## HfSTe, sheet
revTPSS results
remark: doubtful
WF: 4.63 eV

## Co3Ir2 (Immm), (001)-oriented surface, film 19.4 angstroms in thickness
LDA results
WF: 4.90 eV

## Ag3Sb (Pmmn), (100)-oriented surface, film 4.8 angstroms in thickness
PBEsol results
WF: 4.37 eV

## Ge2MoSi2W (Cmmm), (010)-oriented surface, film 4.0 angstroms in thickness
PBE results
WF: 4.48 eV

## Hf2I3P3 (Pm), sheet, 3L
r2SCAN results
remark: doubtful
WF: 4.20 eV

## body-centered cubic potassium, (001)-oriented surface, film 10.4 angstroms in thickness
AM05 results
WF: 2.17 eV
lab value: K (bcc, Im-3m): work function = 2.3 eV (polycrystal, photoelectric)

## ruthenium monophosphide, (100) film, ~8 Å thick, outermost P replaced by Sb
r2SCAN results
WF: 4.44 eV

## Al2CaGe2 (P-3m1), (10-11)-oriented surface, film 9.7 angstroms in thickness
PBEsol results
WF: 4.24 eV

## gold dioxide, (001) film, with a thickness of about 7 Å
r2SCAN results
WF: 6.62 eV

## CSnZr2 MAX phase (P6_3/mmc), (11-20)-oriented surface, film 6.7 angstroms in thickness
r2SCAN results
WF: 3.23 eV

## strontium disilicide, (001) film, with a thickness of about 8 Å
r²SCAN+D3(BJ) results
WF: 3.68 eV

## Co3Ni2Si10 (C2/m), (001)-oriented surface, film 8.0 angstroms in thickness
r2SCAN results
WF: 5.15 eV

## SSe3VW, sheet
PBE results
remark: doubtful
WF: 5.24 eV

## AgInSn (Cm), (010)-oriented surface, film 8.5 angstroms in thickness
PBE results
WF: 3.91 eV

## vanadium diselenide (P-3m1), sheet, 3L
LDA results
remark: not the ground state; doubtful
WF: 5.33 eV
lab value: VSe2 (P-3m1): work function = 5 eV (film, 1 layer, 300 K, synchrotron photoemission)

## orthorhombic nickel germanide (Pnma), (010)-oriented surface, film 5.2 angstroms in thickness
PBE results
WF: 4.45 eV

## CGeSi (C2/m), (010)-oriented surface, film 6.9 angstroms in thickness
PBEsol results
WF: 4.50 eV

## TiSn2Se6 (C2/m), sheet, 2 layers
PBE+D3(BJ) results
WF: 5.65 eV

## TiVMnFe (P4mm), (110) surface, 8.1 Å film
PBEsol results
remark: doubtful
WF: 4.65 eV

## carbon (Fmmm), sheet, 2L
LDA results
WF: 4.41 eV
lab value: C (P63/mmc): work function = 4.8 eV (film, 7 layers, Kelvin probe force microscopy in ultra-high vacuum)

## gray arsenic, (11-20)-oriented surface, film 5.7 angstroms in thickness
PBE results
WF: 4.73 eV
lab value: As (R-3m): work function = 3.75 eV (flagged relatively uncertain, photoemission)

## Co2Fe (P-6m2), (11-20)-oriented surface, film 3.7 angstroms in thickness
PBEsol results
WF: 4.32 eV

## tantalum pentoxide, (010) film, ~13 Å thick, outermost O replaced by S
PBE results
WF: 4.19 eV

## WC-type NbN (P-6m2), (11-20) surface, 7.4 Å film
PBE results
WF: 4.06 eV
lab value: NbN (phase not stated): work function = 3.92 eV

## MoNbSe4 (Pmma), sheet, 2L
LDA results
WF: 5.90 eV

## indium (Im-3m), (110)-oriented surface, film 15.7 angstroms in thickness
PBEsol results
WF: 4.04 eV
lab value: In (phase not stated): work function = 4.12 eV (polycrystal or average over low-index faces)

## cobalt disilicide, (111) film, ~9 Å thick, outermost Si replaced by V
PBEsol results
WF: 3.36 eV

## C2Zr3 (R-3c), (0001)-oriented surface, film 5.4 angstroms in thickness
vdW-DF-C09 results
WF: 3.41 eV

## AuPdZn2 (Fm-3m), (110)-oriented surface, film 8.8 angstroms in thickness
PBE results
WF: 4.75 eV

## SrSnP (P4/nmm), (100) surface, 8.6 Å film
revPBE results
WF: 2.90 eV

## C2TaV (P4/mmm), (110)-oriented surface, film 10.9 angstroms in thickness
PBEsol results
WF: 3.83 eV

## La2NiSi3 (P-6m2), (11-20)-oriented surface, film 4.0 angstroms in thickness
PBE results
WF: 3.78 eV